First-principles data

Within DFT-r2SCAN, Y<sub>3</sub>Ni<sub>2</sub>RuGa<sub>3</sub> [P-62m] is found to have a magnetic moment of 0.0 μB per atom. NiBe<sub>3</sub>Al<sub>2</sub> [P6<sub>3</sub>/mmc] was studied in DFT-PBEsol, where its volume equals 10 Å³ per atom. Eu<sub>3</sub>Al<sub>2</sub>F<sub>12</sub> [P-3] was studied in DFT-PBE, where its largest atomic moment equals 6.80 μB, its magnetisation equals 0.95 T and its lead of parallel spins over the best other order equals 0.0 meV per magnetic atom. Within r2SCAN+U, TlFe<sub>2</sub>O<sub>4</sub> [Fd-3m] is found to have a volume of 13 Å³ per atom. In the lab, Cu3NbS4 (P-43m) shows a volume of 20.80 Å³/atom (294 K, diffraction). sulvanite-type copper niobium sulfide was studied in DFT-r2SCAN, where its volume equals 21 Å³ per atom. Within the free ion's multiplets, SmCu5Sn [Pnma] is found to have a free f ion's effective moment at 300 K of 1.6 μB. CsVCl<sub>6</sub> [R-3m] (gap: HSE06, wavelength: 577, thickness: 500) was studied in an independent-particle absorption spectrum (r2SCAN+rVV10, shifted to HSE06's gap), where its calculated height of the onset of absorption above the band gap equals 0.21 eV, its spread of the onset of absorption between polarisations equals 0.03 eV, its absorption coefficient at 577 nm equals 7.17 per μm, its limiting solar efficiency of a film 500 nm thick equals 23.0 %, its refractive index at 577 nm equals 3.24 and its birefringence at 577 nm equals 0.276. Li<sub>7</sub>Pt [P-6m2] was studied in DFT-r2SCAN, where its formation energy equals -0.2 eV per atom. NaCa<sub>3</sub>RuO<sub>6</sub> [R-3c] was studied in DFT-r2SCAN, where its magnetisation μ0M in r2SCAN equals 0.00 T. Within DFT-PBE, LiMgFeF<sub>6</sub> [P4<sub>2</sub>nm] is found to have a calculated band gap of 1.7 eV. Ba<sub>2</sub>Sr(O<sub>2</sub>)<sub>3</sub> [Immm] was studied in DFT-HSE06, where its volume equals 16 Å³ per atom. Experiment gives P4S4 (C2/c) a density of 2.26 g/cm³ (α). Within r2SCAN+D4, alpha-tetraphosphorus tetrasulfide [C2/c] is found to have a density of 2.24 g/cm³ and an energy above competing phases of 26 meV/atom.